1. Ag₃Ir(CN)₆ (space group P1, triclinic), spin-unpolarized: r2SCAN E_form 0.35 eV/atom
2. Cu₇Al₂Sn intermetallic (space group Amm2, orthorhombic): r2SCAN E_form -0.11 eV/atom
3. MgGa₂Se₂S₂ (space group R3̄m, rhombohedral): r²SCAN+rVV10 E_form -0.93 eV/atom
4. TeO₂ (space group P2₁/c, monoclinic): PBE E_form -0.98 eV/atom [experiment: TeO2 (P43212): formation enthalpy -322.7 kJ/mol (298.15 K)]
5. RaB₂S₄ (space group I4, tetragonal): r²SCAN+rVV10 E_form -1.10 eV/atom
6. Ta(TeO₃)₂Cl (space group R3̄m, rhombohedral): r²SCAN+rVV10 E_form -1.78 eV/atom
7. BeAuC₂N₃ (space group Pmmn, orthorhombic): r²SCAN+rVV10 E_form 0.17 eV/atom
8. potassium sodium tantalum sulfide KNaTa₂S₄ (space group P3̄m1, trigonal): r2SCAN E_form -1.35 eV/atom
9. Ca5(BO3)3F (space group Cm): r2SCAN E_form -3.23 eV/atom
10. lithium manganese sulfide LiMnS₂ (space group Pmmn, orthorhombic): r2SCAN E_form -1.16 eV/atom
11. lanthanum iodide La₂I (space group P3̄m1, trigonal): PBEsol E_form -0.59 eV/atom
12. Ca₂Pd₂In intermetallic (space group C2/c, monoclinic): r2SCAN E_form -0.77 eV/atom